Calculated properties

crystal  space group  case  functional  remark  result  experimental value
Si4Se7S  P3m1  -  DFT (LDA)  -  ΔE_f -0.40 eV atom⁻¹  -
PtNiGe2Si2  R-3m  -1.2% uniaxial deformation along [0001]  DFT (r2SCAN)  -  volume 15.6 A^3/atom  -
LiZrIrSn  F-43m  -  hybrid DFT (HSE06)  doubtful: it includes the strain energy of another functional's geometry  ΔE_f -0.95 eV atom⁻¹  -
Co3PtMn4  Im-3m  -  MS0  -  volume 12.3 A^3/atom  -
W4Nb7Mo  I4/mmm  at the lattice parameters of Ta4Nb7Mo  DFT (LDA)  -  electronic DOS in a window of about ±0.4 eV centered on the Fermi energy 0.868 states/eV per atom  -
o-HfO2  Pca21  under biaxial strain of -1% in the (100) plane  DD-RSH-CAM  -  calculated direct band gap 7.376 eV  unstrained HfO2 (monoclinic, P21/c): smallest direct gap = 5.61 eV (powder, 300 K, diffuse reflectance)
Al2GaAsP2  I-4m2  -  SCAN  -  calculated band gap E_g 1.83 eV  -
K3BiTe4  I-43m  -  r²SCAN0  -  calculated band gap E_g 1.01 eV  -
HfTe2  P63mc  -  DFT (LDA)  without LO-TO splitting  highest optical phonon frequency at Γ 190 cm-1  -
hexagonal Mg3BN3  -  biaxially strained by -3% in the (0001) plane, cell otherwise fixed  GLLB-SC  -  calculated band gap E_g 3.76 eV  -
Y5SbP4  Immm  -  rev-vdW-DF2  -  electronic DOS in a window of about ±0.2 eV centered on the Fermi energy 0.130 states/eV per atom  -
SrNiCl6  R-3m  -  hybrid DFT (HSE06)  doubtful: it relaxed to a cell whose proportions differ from the given one's by over 8%  electron band mass 0.60 m_e  -
Sr4Po3S  Pm-3m  -  DFT (LDA)  -  calculated band gap E_g 1.64 eV  -
Co2RhNi3Mg6  Immm  under biaxial strain of -2% in the (001) plane  hybrid DFT (HSE06)  -  electronic DOS in a window of about ±0.4 eV centered on the Fermi energy 0.353 states/eV per atom; E_strained − E_unstrained 7.621 meV/atom; average in-plane normal stress (+ tensile, − compressive) -4.887 GPa  -
Co2AgAl3  P4/mmm  -  DFT (r2SCAN)  -  unit cell dimension a 2.808 angstrom; unit-cell edge length c 9.826 angstrom; ρ 6.572 g/cm^3; average distance from each atom to its closest neighbor 2.499 angstrom  -
Ta2NbIr  Ama2  -  DFT (PBEsol)  -  bulk modulus 255 GPa  -